First-principles data

When LaIr3 [P63/mmc] is calculated with r2SCAN+rVV10, the formation energy is -0.56 eV per atom.
We ran r2SCAN+rVV10 on C54 TiGe2 [Fddd] and found that its formation energy is -0.43 eV per atom.
We ran DFT (r2SCAN) on orthorhombic Sn5MgBiLi5O16 [C2221] and found that its formation energy is -1.92 eV per atom.
We ran r2SCAN+rVV10 on K$_2$Ga$_6$Sn$_7$Sb$_4$ (potassium gallium tin antimonide) [F$\bar{4}$3m] and found that its formation energy is -0.16 eV per atom.
We ran r2SCAN+D4 on Nd$_2$O$_2$(CN$_2$) [P$\bar{3}$m1] and found that its formation energy is -2.31 eV per atom.
We ran DFT (r2SCAN) on La5O2NS4 [C2/m] and found that its formation energy is -2.81 eV per atom.
When BiSBr [P$\bar{3}$m1] is calculated with rev-vdW-DF2, the formation energy is -0.56 eV per atom. In the lab, BiSBr (Pnma) shows a formation enthalpy of -168.2 kJ/mol (powder, 298 K, decomposition pressure measurements).
We ran optB86b-vdW on Ta$_5$Se$_2$ (tantalum selenide) [I4/mmm] and found that its formation energy is -0.40 eV per atom.
We ran hybrid DFT (HSE06) on VO$_2$F [P3$_1$21] and found that its formation energy is -2.48 eV per atom.
We ran DFT (r2SCAN) on TmCuO$_2$ (thulium copper oxide) [Pnnm] and found that its formation energy is -2.53 eV per atom.
When KV2Mo2O8(AsO4) [P212121] is calculated with r2SCAN+rVV10, the formation energy is -2.17 eV per atom.
When the Ir-Ga-Sn compound Ir$_2$Ga$_2$Sn [Pcca] is calculated with DFT (r2SCAN), the formation energy is -0.40 eV per atom.
We ran DFT (r2SCAN) on Ga$_{15}$Si$_2$N$_{15}$ [R3m] and found that its formation energy is -0.53 eV per atom.
When Zr$_7$VFeNi$_7$As$_8$ [Pm] is calculated with DFT (r2SCAN), the formation energy is -0.86 eV per atom.
When LaAl$_3$C$_3$ (lanthanum aluminum carbide) [R3m] is calculated with DFT (r2SCAN), the formation energy is -0.25 eV per atom.
When LiTl$_8$YCu$_6$F$_{24}$ [Pm$\bar{3}$] is calculated with DFT-PBEsol, the formation energy is -1.92 eV per atom.